compound & space group & case & theory & result & experiment \\
\hline
NaPtRhO$_{4}$ & Imma & - & DFT-r2SCAN & ΔE$_{f}$ -1.08 eV per atom & - \\
Li$_{2}$CuSi & F-43m & spin-orbit: if heavy & DFT-r2SCAN & Allen-Dynes logarithmic average frequency ω$_{ln}$ (r2SCAN, any SOC correction included) 25.2 meV; λ⟨ω²⟩ (r2SCAN, with any SOC correction) 331 meV² & - \\
HfOS & C2/m & - & r2SCAN+rVV10 & crystallographic density D$_{x}$ 8.34 g cm⁻³; atomisation energy per atom 6.87 eV per atom & - \\
GaO(NO3) & Pca21 & - & DFT-HSE06 & calculated minimum direct band gap 4.88 eV & - \\
Ni$_{2}$(PO$_{4}$)F & P2$_{1}$/c & - & DFT-r2SCAN & crystallographic density D$_{x}$ 4.13 g cm⁻³; E$_{hull}$ (compound itself excluded from the hull) 21 meV/atom; atomisation energy per atom 5.07 eV per atom & - \\
V$_{3}$NiB$_{5}$ & Cmcm & - & DFT-r2SCAN & crystallographic density D$_{x}$ 5.88 g cm⁻³; atomisation energy per atom 6.24 eV per atom; Fermi-level density of states 0.355 per eV per atom & - \\
C15 MgZn2 & Fd-3m & - & DFT-r2SCAN & total magnetic moment per atom 0.00 μB/atom & - \\
ZnAl2SiN4 & Pmn21 & - & DFT-HSE06 & calculated minimum direct band gap 5.36 eV; crystallographic density D$_{x}$ 4.08 g cm⁻³; E$_{hull}$ (compound itself excluded from the hull) -5 meV/atom & - \\
HfNb$_{4}$N & I4/mmm & - & DFT-r2SCAN & total magnetic moment per atom 0.00 μB/atom & - \\
MoAlB MAB phase & - & - & DFT-r2SCAN & K$_{0}$ 225 GPa & bulk modulus = 232.9 GPa (layered orthorhombic MoAlB, ceramic, 300 K, resonant ultrasound spectroscopy) \\
Ti$_{5}$O$_{3}$N$_{4}$ & C2/m & - & DFT-PBEsol & shear modulus μ 118 GPa; tensile modulus 299 GPa & - \\
FePtAl$_{2}$ & P4/mmm & - & DFT-r2SCAN & cell volume per atom 13.5 A^3/atom & - \\
ZrRuOsSn & F-43m & - & r2SCAN+rVV10 & cell volume per atom 16.7 A^3/atom & - \\
Ba3SnS & Pnma & - & DFT-r2SCAN & ΔE$_{f}$ -1.40 eV per atom & - \\
ordered PtSe$_{0.5}$S$_{0.5}$ & P-4m2 & - & DFT-r2SCAN & K$_{0}$ 130 GPa & - \\
ZnInNS & R3m & - & r2SCAN+rVV10 & crystallographic density D$_{x}$ 5.46 g cm⁻³; E$_{hull}$ (compound itself excluded from the hull) 39 meV/atom; atomisation energy per atom 3.57 eV per atom & - \\
PbSb2O6-type CaSb$_{2}$O$_{6}$ & P-31m & - & DFT-r2SCAN & ΔE$_{f}$ -2.06 eV per atom & - \\
MoO$_{2}$Cl$_{2}$ & Cmc2$_{1}$ & - & r2SCAN with independent particles and HSE06's gap, where absorption reaches 1 per μm & photon energy at which the absorption coefficient reaches 1 μm⁻¹ 3.54 eV & - \\
HfZrCl8 & C2 & - & r2SCAN+rVV10 & largest longitudinal-mode acousto-optic figure of merit 89.24 10⁻¹⁵ s³/kg; highest value of the Brillouin figure n⁷p²/(ρv) 705 10⁻⁹ m² s/kg; pressure dependence of the mean index of refraction d⟨n⟩/dP 51.28 10⁻³ per GPa; maximum stress-optic constant C 10.3 per TPa & - \\
Al4Si3O12 & I-42d & (100) surface & DFT-r2SCAN & surface energy γ 1.87 J m⁻² & - \\
SbOF & P4$_{1}$ & - & DFT-r2SCAN & calculated minimum direct band gap 4.20 eV & - \\
alpha-NF$_{3}$ (210) & Pnma & - & r2SCAN+rVV10 & surface energy γ 0.08 J m⁻² & - \\
SrMnTh$_{2}$N$_{5}$ & I4/mcm & - & DFT-HSE06 & calculated bandgap energy 0.29 eV & - \\
alpha-CuGaO$_{2}$ & - & - & r2SCAN, quasi-harmonic to first order & r²SCAN orientation-averaged coefficient of linear thermal expansion at 300 K 6.8 ppm/K; mean α$_{L}$ (r²SCAN, 300–1000 K) 8.4 ppm/K; thermodynamic Gruneisen parameter γ$_{th}$ at T = 300 K from the r2SCAN meta-GGA 1.14; r2SCAN thermal pressure coefficient at 300 K 3.32 MPa/K & - \\
Li$_{3}$Mg$_{2}$Si$_{5}$ (215) & P4/mmm & - & DFT-r2SCAN & surface energy γ 0.43 J m⁻² & - \\
AlMoO$_{4}$ & Cmmm & start: r²SCAN & spin-polarised G0W0 from r2SCAN & energy separation from the CBM up to the lowest empty d state in one-shot GW on r2SCAN 0.00 eV & - \\
MnRuSn & Cmcm & - & DFT-r2SCAN & ΔE$_{f}$ -0.10 eV per atom & - \\
PtGeS (010) & Pca2$_{1}$ & - & r2SCAN+D4 & surface energy γ 0.95 J m⁻² & - \\
KAg3Au2 & Cmmm & - & DFT-r2SCAN & ΔE$_{f}$ -0.14 eV per atom & - \\
BeAlCrO4 & Pnma & - & r2SCAN+U & ΔE$_{f}$ -2.96 eV per atom & - \\
Rb$_{8}$In$_{27}$Sb$_{19}$ & C2 & - & r2SCAN+rVV10 & K$_{0}$ 35 GPa & - \\
Bi$_{4}$Ni$_{4}$O$_{11}$ & Pnma & - & r2SCAN+U & K$_{0}$ 102 GPa & - \\